Calculated properties

Crystal  Symmetry  System  Theory  Remark  Result  lab value
YAuSTe  No. 166  -  r2SCAN+D3(BJ)  -  effective mass of electrons 0.51 m₀  -
CaAuP  No. 38  -  LDA  -  electronic density of states near the Fermi level (within about 0.4 eV) 0.250 states/eV per atom  -
Mg2ScSn  No. 123  -  LAK  -  formation energy from the elements -0.3 eV atom⁻¹  -
MnFe5Al3  No. 42  -  PET-OMat-S (machine-learned potential)  -  θD from elastic constants 520.2 K  -
BeZnS2  No. 115  ε = +3% along [001], all other strain components zero  r2SCAN  -  mean distance to the closest neighbouring atom 2.206 angstrom; min. Be–1NN distance 2.164 angstrom; maximum first-shell bond length around beryllium 2.164 angstrom  -
PtMnS4  No. 10  -  HSE12s  not the ground state  calculated VBM–CBM gap 0.0 eV  -
Cs2MoOF5  No. 107  (001)-plane biaxial strain: -1.2%  HSE06  -  calculated VBM–CBM gap 3.3 eV  -
Mg3MoP4  No. 31  -  HSE06  -  calculated VBM–CBM gap 1.2 eV  -
Mg3GeO  No. 221  -  SOGGA  -  cell volume per atom 15 Å3/atom  -
platinum digermanide  No. 58  (001)-plane biaxial strain: -2%  HISS  -  cell volume per atom 17 Å3/atom  unstrained PtGe2 (Pnnm): volume = 17.39 Å³/atom (diffraction)
Hf2ZrS4Se2  No. 8  -  r2SCAN+D3(BJ)  -  hole effective mass mh* harmonically averaged over directions 0.732 m₀; frequency of the highest optical mode at Γ in the computed cell 315.4 1/cm; energy of mixing ΔE_mix (reference states: Hf3S4Se2 and Zr3S4Se2, both in space group P31m) 0.366 meV atom⁻¹  -
CsBr2  No. 12  -  HSE06  -  calculated VBM–CBM gap 2.8 eV  -
In2Ga2As3Sb  No. 156  (0001)-plane biaxial strain: +0.5%  r2SCAN  -  strain component in the direction normal to (0001) -0.216 %  -
ZrNbGe2O8  Immm  at 5 GPa  PBEsol  -  lowest zone-center optical phonon frequency (negative if imaginary) 124.9 1/cm  -
PbCd3Se2Te2  No. 8  -  PBEsol  -  formation energy from the elements -0.4 eV atom⁻¹  -
Fr2Li2Hg2Te3Se  No. 5  -  PBEsol  -  incompressibility 22 GPa  -
BaSrCu2Si2  No. 164  -  HSE06  -  cell volume per atom 24 Å3/atom  -
BaInCu2  No. 160  -  PBEsol  -  calculated VBM–CBM gap 0.0 eV  -
ZnCd3Te4  No. 215  -  r2SCAN  -  calculated VBM–CBM gap 1.3 eV  -
SrNiAuCd  No. 160  (11-20)-plane biaxial strain: +3%  PBEsol+DMFT  -  calculated VBM–CBM gap 0.0 eV  -
K2ZnO2  I4/mmm  -  PBEsol  -  Voigt–Reuss–Hill shear modulus 15.56 GPa; aggregate Young's modulus Y (VRH) 40.56 GPa; elastic constant C11 47.25 GPa; elastic constant C12 19.87 GPa; elastic constant C13 23.57 GPa  -
AgIn5  No. 189  -  BEEF-vdW  -  formation energy from the elements 0.0 eV atom⁻¹  -
Zr3Au  No. 123  using the Nb3Au cell parameters  r2SCAN  -  mean distance to the closest neighbouring atom 2.844 angstrom; avg. NN distance at the Zr site (14 neighbors) 3.047 angstrom  -
anatase-type SnO2  I41/amd  -  PBEsol  -  cell volume per atom 14 Å3/atom  SnO2 (P42/mnm): volume = 11.91 Å³/atom (diffraction)